Calculated properties

rock-salt ZrN [Fm-3m] by LDA → formation energy -2.21 eV atom⁻¹; vs observed: formation enthalpy = -87 kcal/mol, or -1.89 eV/atom (298 K)
Co3Pb2S2 [#166] by AM05 → volume per atom 16.3 Å³/atom
Li2MnF6 [#164] by PBEsol → computed E_gap 2.21 eV
Pb5C3 [#25] by PET-MAD-S 1.6 (machine-learned potential) → Voigt–Reuss–Hill shear modulus 19.01 GPa, Young's modulus (Voigt–Reuss–Hill average) 51.33 GPa
In2Ga2AlAs5 [F222], Imm2 order with 0% unlike pairs by MACE-MPA-0 (machine-learned potential) → relative energy taking the Imm2 atomic ordering with 40% unlike-species pairs as zero -3.422 meV atom⁻¹
VMoS4 [#187] by PBE+D3(BJ) → net magnetic moment μ 0.13 Bohr magnetons per atom
LaNi2Ge2 [I4/mmm], -0.5% uniaxial strain along [001] by PBE → average DOS within approximately ±0.2 eV of the Fermi level 0.777 states/eV per atom
t-Te, biaxially strained by +2% in the (0001) plane by PBE+D4 (remark: doubtful: the k-points may have missed a band edge, or a crossing of bands) → computed E_gap 0.21 eV; vs observed: unstrained Te (P3121): band gap = 0.33 eV
AuAg [Pm-3m] by SCAN (remark: doubtful: it includes the strain energy of another functional's geometry) → relative total energy (R-3m phase taken as zero) 3.58 meV atom⁻¹
Sc3AlN4 [#215], uniaxially strained by -1.5% along [110] by PBEsol → volume per atom 13.2 Å³/atom
SbNbSe4, 2D slab, isotropic in-plane strain of +3% by PBE → E_vac − E_F 5.45 eV
W2V2S5Te3 [#8] by rev-vdW-DF2 (remark: doubtful: it includes the strain energy of another functional's geometry) → formation energy -0.70 eV atom⁻¹
FeCoPt2B4 [#6] by PBE → computed E_gap 0.00 eV
bixbyite La2O3, +2.4% equibiaxial strain in (111), other strain components zero by r²SCAN+D3(BJ) → strain energy 17.03 meV atom⁻¹, half-trace of the in-plane stress tensor (compression negative) 5.876 GPa
CoCu2Al3 [#42], under 2.5 GPa pressure by PBE → volume per atom 13.5 Å³/atom
GeHfCSn [R3m], at 1 GPa by PBE → average DOS within approximately ±0.2 eV of the Fermi level 0.387 states/eV per atom, mean magnitude of the group velocity on the Fermi surface 7.231 10⁵ m/s
Rb3Ca2Cl7 [I4/mmm], +2% biaxial strain in the (110) plane, other dimensions held by PET-MAD-S 1.6 (machine-learned potential) → strain energy 3.678 meV atom⁻¹, half-trace of the in-plane stress tensor (compression negative) 0.867 GPa
ZnPtF6 [#148], uniaxially strained by +1% along [11-20] by r2SCAN (remark: doubtful: the differences between the cells may be largely numerical noise or rounding) → computed E_gap 2.67 eV
KH2PO3S [#8] by optB88-vdW → hole eff. mass (directional harmonic avg.) 6.088 m0
Ge3Si7 [#160], biaxially strained by +0.8% in the (010) plane by Tersoff (force field) → volume per atom 21.0 Å³/atom
Nb4AsP3 [#5], biaxially strained by +0.8% in the (001) plane by revTPSS → average DOS within approximately ±0.2 eV of the Fermi level 0.132 states/eV per atom
rock-salt InAs [Fm-3m] by PBE+D3 → formation energy -0.07 eV atom⁻¹; vs observed: InAs (F-43m): formation enthalpy = -58.6 kJ/mol (298 K)
PtNiSi2 [Pmc21], -3.6% uniaxial strain along [010] by PET-OMAD-S (machine-learned potential) → volume per atom 13.2 Å³/atom
ZnCdTe2 [#160], +2.25% equibiaxial strain in (0001), other strain components zero by PBE → mean nearest-neighbor separation 2.771 angstrom, min. Zn–1NN distance 2.694 angstrom, longest Zn–neighbour distance in the first coordination sphere 2.789 angstrom
Ti3C2Ge MAX phase by PET-OMAD-S (machine-learned potential) → volume per atom 12.0 Å³/atom
GeSiN2O [#9], biaxially strained by +1.5% in the (100) plane by PBE0@PBE → computed smallest direct gap 5.757 eV
Hf4SeS7, 2D slab by rVV10 → E_vac − E_CBM 5.23 eV
Cr2VWMn4 [#166] by r2SCAN → average DOS within approximately ±0.2 eV of the Fermi level 1.136 states/eV per atom
Cd2SSe [#8] by SevenNet-0 (machine-learned potential) → formation energy -0.63 eV atom⁻¹
BaCdSn2O6 [R3] by MACE-MPA-0 (machine-learned potential) → Voigt–Reuss–Hill shear modulus 36.75 GPa, Young's modulus (Voigt–Reuss–Hill average) 97.78 GPa, C11 196.5 GPa, C12 91.68 GPa, C13 50.33 GPa, C33 125.2 GPa
SrCaTi2O6 [Cmmm], -2% biaxial strain in the (001) plane by RPBE+U → strain energy 8.460 meV atom⁻¹, half-trace of the in-plane stress tensor (compression negative) -5.649 GPa
Hf2ZrNbO8 [#115], biaxially strained by +2.4% in the (001) plane by PBEsol → volume per atom 11.2 Å³/atom